Simulation summary

cubic ZrCu$_{5}$ (F$\bar{4}$3m), neutral copper monovacancy (VCu) (16-fold site), 24-atom cell, Zr-rich by PET-MAD-S 1.6 (machine-learned potential) => formation energy 1.6 eV
cubic ordered In$_{0.75}$Ga$_{0.25}$N (P$\bar{4}$3m) by PBE+D3 => energy of mixing from InN and GaN in the F-43m structure 33.06 meV/atom
fergusonite lanthanum niobate by PBEsol => volume 14 Å³ per atom [expt.: volume 13.85 Å³/atom (diffraction)]
Fe2P-type barium chloride, (10$\bar{1}$0) face, 13.8 Å film by r2SCAN => electron affinity 1.9 eV